First-principles data

tin sulfide SnS, atomically thin sheet, strained +3% along both in-plane axes by DFT-PBEsol -> theoretical band gap 1.32 eV
rock-salt PbS by GW (G0W0 from LDA) -> theoretical band gap 0.61 eV; vs expt.: band gap 0.41 eV (bulk)
orthorhombic ordered AlP<sub>0.25</sub>As<sub>0.75</sub> [Pmm2] by SCAN -> theoretical band gap 1.64 eV
Ta4MoS8 [P-3m1], +2.25% uniaxial strain along [0001], other dimensions held by PBE+D3(BJ) -> theoretical band gap 0.00 eV
Sc2GaN3 [Immm], +3.6% uniaxial strain along [100] by GW (G0W0 from PBE) -> theoretical band gap 1.81 eV
tetragonal ordered Zr<sub>0.5</sub>Ti<sub>0.5</sub>O<sub>2</sub> [P-4m2], at p = 2 GPa by revPBE -> theoretical band gap 2.42 eV; vs expt.: Zr0.5Ti0.5O2 (alloy, Pbcn) at ambient pressure: band gap 3.65 eV (diffuse reflectance at room temperature)
trigonal ordered SnZnS<sub>1.5</sub>Se<sub>0.5</sub> [P3m1] by DFT-PBEsol -> theoretical band gap 0.57 eV
hexagonal ordered W<sub>0.5</sub>Mo<sub>0.5</sub>Se<sub>2</sub> [P-6m2], (0001) plane strained biaxially by -0.8% by DFT-PBEsol -> theoretical band gap 0.77 eV; vs expt.: W0.5Mo0.5Se2 (monolayer, P63/mmc): optical gap 1.57 eV (monolayer, 300 K, photoluminescence)
orthorhombic Ru<sub>5</sub>CoSi<sub>2</sub>Ge [Amm2] by DFT-PBE -> theoretical band gap 0.00 eV
rhombohedral ordered AlAs<sub>0.5</sub>Sb<sub>0.5</sub> [R3m] by RPBE -> theoretical band gap 0.44 eV
SbSeS [C2/m] by HSE06@PBE -> theoretical band gap 1.15 eV
rhombohedral ordered Mg<sub>0.5</sub>Zn<sub>0.5</sub>O [R-3m] by DFT-HSE06 -> theoretical band gap 4.11 eV; vs expt.: Mg0.5Zn0.5O (alloy): band gap 4.5 eV (film, metastable solid solution)
cubic LiBiHfTiO<sub>6</sub> [F-43m] by HSEsol -> theoretical band gap 2.37 eV
Cd2Bi2O7 [C2/m] by DFT-PBE -> theoretical band gap 0.00 eV
orthorhombic CdPb<sub>3</sub>STe<sub>3</sub> [Pmm2] by HSE03 -> theoretical band gap 0.78 eV
trigonal ordered Sn<sub>0.25</sub>Si<sub>0.75</sub>O<sub>2</sub> [P3] by HSE06@PBE -> theoretical band gap 5.32 eV
trigonal BaSnCO [P3m1], cell parameters taken from BaGeCO by DFT-HSE06 -> theoretical band gap 1.85 eV
Zn3P2 [Pn-3m], at 8 GPa by DFT-PBE -> theoretical band gap 0.00 eV; vs expt.: Zn3P2 (P42/nmc) at ambient pressure: band gap 1.5 eV
FeNiB [Fmmm] by DFT (LDA) -> theoretical band gap 0.00 eV
monoclinic CoNiGeSi [P2<sub>1</sub>], (001) plane strained biaxially by +1.6% by LAK -> theoretical band gap 0.00 eV
W4S7Se [Pm], -2.4% biaxial strain in the (001) plane by HSE06@PBE -> theoretical band gap 1.38 eV
beta-Si<sub>3</sub>N<sub>4</sub>, initialized in the P63 phase by PBE0@PBE -> theoretical band gap 6.48 eV; vs expt.: Si3N4 (amorphous): band gap 5.0 eV (approximate value)
cubic CaTiO<sub>3</sub> [Pm-3m] by DFT-PBE -> theoretical band gap 1.93 eV; vs expt.: CaTiO3 (Pnma): band gap 3.5 eV (powder)
gallium telluride GaTe, atomically thin sheet, uniaxially strained in-plane by +1%, normal to a shortest lattice vector by DFT-HSE06 -> theoretical band gap 2.21 eV
alpha-CsPbI<sub>3</sub> by r2SCAN+D3(BJ) -> theoretical band gap 1.65 eV
NbSnTe4 [P-3m1], on the lattice of VSnTe4 by PBE+D3(BJ) -> theoretical band gap 0.00 eV
rhombohedral Sb<sub>2</sub>STe<sub>2</sub> [R3m], at p = 3 GPa by PBE+D3(BJ) -> theoretical band gap 0.20 eV
rhombohedral NaAsSSe [R3m] by revPBE+D3(BJ) -> theoretical band gap 0.98 eV
chalcopyrite-type ZnSiP<sub>2</sub> by DFT-r2SCAN -> theoretical band gap 1.54 eV; vs expt.: band gap 2.1 eV (chalcopyrite)
tetragonal Lu<sub>2</sub>Ni<sub>2</sub>In intermetallic [P4/mbm] by DFT-PBEsol -> theoretical band gap 0.00 eV
γ-TeO<sub>2</sub> [P2<sub>1</sub>2<sub>1</sub>2<sub>1</sub>], +2.4% [100] uniaxial strain, lateral dimensions fixed by DFT-PBE -> theoretical band gap 2.90 eV; vs expt.: unstrained TeO2 (P41212): band gap 3.58 eV (powder, 295 K, diffuse reflectance)
PbTiO3 [Imma] by DFT (LDA) -> theoretical band gap 1.51 eV